CaBi2TiO6 [R3] (P = 4 GPa) was studied in AM05, where its mean electron mass equals 1.35 m_e. Within hybrid DFT (HSE06), CaY2ZrO6 [R3] (+2.25% shear, axes [0001] and [11-20]) is found to have a computed band gap of 6.28 eV. Zr8NiPtGa2 [P422] was studied in DFT (r2SCAN), where its bulk modulus equals 122 GPa. Within PBEsol+DMFT, SrCaFeGeO6 [P42/mmc] is found to have a largest lasting moment of a d shell in the paramagnet of 3.723 μB and a largest instantaneous moment of a d shell of 3.886 μB. Within PET-OMAD-S (machine-learned potential), Li5PS4Cl2 [Amm2] (-1.5% [010] uniaxial strain) is found to have a volume of 17.9 Å³/atom. In8Al2P8BiSb [Pm] (+2% isotropic strain within the (010) plane) was studied in PET-OMat-S (machine-learned potential), where its volume equals 28.2 Å³/atom. Within MACE-MPA-0 (machine-learned potential), Rh3Ni5 [Cmmm] is found to have an energy of formation of 0.04 eV/atom. chalcopyrite CdGeP2 (+0.8% isotropic strain within the (110) plane) was studied in DFT-LDA, where its computed smallest direct gap equals 0.629 eV. As measured, CdGeP2 (chalcopyrite, I-42d) has a band gap of 1.72 eV (300 K, direct, undoped). Within SevenNet-l3i5 (machine-learned potential), Ti2FeIr2PdZnGa [I212121] (-1.2% [100] uniaxial strain) (remark: doubtful: it relaxed to a cell whose proportions differ from the given one's by over 8%) is found to have a volume of 14.2 Å³/atom. Within GFN1-xTB (tight binding), Ge5Si4C [Imm2] is found to have a volume of 20.2 Å³/atom. beta-HgI2 was studied in r2SCAN+D3(BJ) (remark: doubtful), where its mean distance to the nearest neighbour equals 2.658 Å, its lattice constant a equals 4.679 Å, its lattice constant b equals 7.477 Å and its mean distance from the I site to its first shell of neighbours equals 2.659 Å. Measurements on it find a = 4.734, b = 7.408, c = 13.943 Å (on the paper's own axes). Within DFT (r2SCAN), Nb4Ag [Fmmm] is found to have a density of states within about 0.2 eV of the Fermi level of 0.868 states/eV per atom. Within DFT (PBEsol), trirutile WV2O6 (+1.5% [100] uniaxial strain) is found to have a density of states within about 0.4 eV of the Fermi level of 0.574 states/eV per atom, a spin polarisation near the Fermi level of 40.79 %, a largest spin moment on one atom of 1.212 μB, an energy relative to the unstrained cell of 1.119 meV/atom and a uniaxial stress, positive in tension of 2.346 GPa. As measured, unstrained WV2O6 (P42/mnm) has an ordered moment of 0.9 μB (for V, neutron powder diffraction). RhCu4Al5 [C2/m] was studied in r2SCAN+rVV10, where its density of states within about 0.2 eV of the Fermi level equals 0.259 states/eV per atom. Within DFT (PBEsol), Fe3Cu5 [P2/m] (remark: doubtful: the cells may be in different spin or electronic states, so their differences needn't come from the stated change) is found to have a density of states within about 0.4 eV of the Fermi level of 0.865 states/eV per atom and a largest spin moment on one atom of 2.613 μB. Within DFT (PBEsol), HgGe2SnSe4 [Cmmm] is found to have a density of states within about 0.2 eV of the Fermi level of 0.204 states/eV per atom.